Simulation summary

When AgGaS2 (I-42d) is measured, the highest zone-centre phonon is 368.3 cm⁻¹ (E(TO) mode). Calculations on chalcopyrite AgGaS2 (I-42d) with r2SCAN (remark: without LO-TO splitting) yield a top zone-centre optical mode of 359 cm^-1.
Calculations on dimagnesium silicate (Cmc2₁) with r2SCAN yield an elastic modulus c44 of 146 GPa, an elastic modulus c55 of 69.4 GPa and an elastic modulus c66 of 44.6 GPa.